monoclinic TiTaCN (C2/m)
functional: HISS
calculated E$_{gap}$: 0.0 eV

tetragonal NiSiGe (P4/nmm), 1 + 1 superlattice
functional: rSCAN
density of states within about 0.4 eV of the Fermi energy: 0.301 states/eV per atom

pyrite iridium dioxide
functional: revTPSS
calculated E$_{gap}$: 0.0 eV
experiment: IrO2 (rutile, P42/mnm): band gap = 0 eV (metallic, no gap)

trigonal ordered Cd$_{0.5}$Hg$_{0.5}$Te (P3m1), 1 + 1 superlattice
functional: PET-OMat-S+D3(BJ) (machine-learned potential)
average volume per atom: 35 Å3/atom

rhombohedral Cs$_2$KCu$_3$AsP (R3m)
functional: r²SCAN
remark: doubtful
effective mass of electrons: 0.75 m_e

TiWCoAg (Pm)
functional: BEEF-vdW
remark: doubtful: it includes the strain energy of another functional's geometry
heat of formation: 0.2 eV atom⁻¹

TiSnS4 (I-4), 1 + 1 superlattice
functional: GGA-PBEsol
average volume per atom: 25 Å3/atom

orthorhombic HfScRu (Pmmm), 1 + 1 superlattice
functional: r²SCAN
heat of formation: -0.5 eV atom⁻¹

cubic MnNbCo$_4$ (F$\bar{4}$3m), 1 + 1 superlattice
functional: SCAN
total magnetic moment per atom: 1.5 μ_B/atom

orthorhombic Cd$_4$MgHgSe$_4$Te$_2$ (Pmm2), 1 + 1 superlattice
functional: HSE
heat of formation: -0.7 eV atom⁻¹

hexagonal Pu$_2$Ir$_3$Rh$_3$B$_4$ (P6/mmm), 1 + 1 superlattice
functional: PBEsol+SOC
density of states within about 0.4 eV of the Fermi energy: 0.861 states/eV per atom
maximum local spin moment: 4.732 μ_B
maximum on-site orbital magnetic moment (absolute value): 2.990 μ_B

orthorhombic MoNi$_3$Cu$_2$Pd$_2$ (Pmm2), 1 + 1 superlattice
functional: r²SCAN+rVV10
density of states within about 0.4 eV of the Fermi energy: 0.996 states/eV per atom

trigonal NaTiS$_2$ (sodium titanium disulfide) (P$\bar{3}$m1)
functional: GGA-PBEsol
heat of formation: -1.4 eV atom⁻¹

AlB2-type TaB2 (P6/mmm)
functional: HSE
compression modulus: 324 GPa
experiment: bulk modulus = 336.3 GPa (AlB2-type hexagonal, powder, equation of state from high-pressure X-ray diffraction)

RbCsKCu3P2 (R3m), periodic 1/1 multilayer
functional: WC
calculated E$_{gap}$: 1.3 eV

monoclinic CoIr$_2$PdSi$_2$Ge$_2$ (Pm), 1 + 1 superlattice
functional: GGA-PBEsol
heat of formation: -0.5 eV atom⁻¹

orthorhombic MnFeCo$_2$Ge$_2$ (Pmc2$_1$), 1 + 1 superlattice
functional: MACE-MPA-0 (machine-learned potential)
Hill-averaged shear modulus G$_H$: 45.18 GPa
E$_{VRH}$: 122.7 GPa
maximum phonon frequency at Γ (simulation cell): 298.8 cm-1
isotropic Poisson ratio (VRH): 0.357
polycrystalline longitudinal sound velocity: 5.020 km s⁻¹
polycrystalline transverse sound velocity: 2.365 km s⁻¹

tetragonal GeSe$_2$ (germanium(IV) selenide) (I$\bar{4}$2d)
functional: DFT-LDA
remark: doubtful: it relaxed to a cell whose proportions differ from the given one's by over 8%
heat of formation: -0.2 eV atom⁻¹
experiment: GeSe2 (phase not stated): formation enthalpy = -0.322 eV/atom (single crystal, 298.15 K, mean of two discrepant calorimetric methods, uncertainty 12 kJ/mol, fluorine combustion)

Cs5KAs2 (P-6m2)
functional: TM
remark: doubtful: it includes the strain energy of another functional's geometry
heat of formation: -0.3 eV atom⁻¹

SnBiSe3 (P21/m)
functional: rSCAN
remark: doubtful: it includes the strain energy of another functional's geometry
heat of formation: -0.4 eV atom⁻¹

monoclinic FeReAu$_2$Ga$_4$ (P2/m), 2 + 2 superlattice
functional: GGA-PBEsol
crystallographic density D$_x$: 12.46 g/cm³
average nearest-neighbor distance: 2.540 Å
a: 6.752 Å
unit-cell parameter b: 2.785 Å
cell parameter along the c axis: 12.97 Å
conventional unit cell angle β: 90.28 °

BaTiO3 (Amm2)
functional: GGA-PBEsol
effective mass of electrons: 0.68 m_e
experiment: BaTiO3 (P4mm): electron mass = 6.5 m_e

hexagonal TaTe$_2$ (tantalum(IV) telluride) (P$\bar{6}$m2)
functional: rev-vdW-DF2
density of states within about 0.4 eV of the Fermi energy: 0.728 states/eV per atom

UAsSe (P4/nmm)
functional: HSE
total magnetic moment per atom: 0.9 μ_B/atom
experiment: saturation moment per atom = 0.43 μB (4.2 K, spontaneous moment from easy-axis magnetisation)